DFT (r2SCAN) predicts that LaYMgIn in No. 216 has an atomic volume of 28.8 Å³ per atom. DFT (r2SCAN) predicts that HgZrTeO₆ in No. 163 has an atomic volume of 13.6 Å³ per atom. DFT (r2SCAN) gives Sr₈PtAg₂ in No. 12 an atomic volume of 43.4 Å³ per atom. DFT (r2SCAN) gives Ba9Al4 in I4/m an atomic volume of 43.9 Å³ per atom. DFT (r2SCAN) gives YbP₅ in No. 11 an atomic volume of 20.1 Å³ per atom. r²SCAN+rVV10 gives C13H14N2O5S in P-1 an atomic volume of 9.6 Å³ per atom. DFT (r2SCAN) predicts that SrCaAu6 in Pm-3 has an atomic volume of 21.3 Å³ per atom. r²SCAN+rVV10 predicts that Cs2KNaSe2 in Ibam has an atomic volume of 35.8 Å³ per atom. DFT (r2SCAN) gives Rh₅In₆ in No. 71 an atomic volume of 17.6 Å³ per atom. r²SCAN+U gives Pb2MgFeO6 in R3 an atomic volume of 12.3 Å³ per atom. r²SCAN+rVV10 gives Na₂PrHoSe₄ in No. 10 an atomic volume of 26.1 Å³ per atom. DFT (r2SCAN) predicts that Ba₂Ge in No. 225 has an atomic volume of 43.0 Å³ per atom. When Ba2Ge (Pnma) is measured, the volume is 38.42 Å³/atom (diffraction). DFT (r2SCAN) gives LiAcSi in No. 194 an atomic volume of 25.8 Å³ per atom. DFT (r2SCAN) predicts that Ac₅Ru₂O₁₂ in No. 12 has an atomic volume of 16.6 Å³ per atom. DFT (r2SCAN) gives KNpF₅ in No. 15 an atomic volume of 22.3 Å³ per atom. DFT (r2SCAN) predicts that KBC9N3F5 in P21/c has an atomic volume of 14.8 Å³ per atom. Experiment gives it a volume of 14.65 Å³/atom (123 K, diffraction).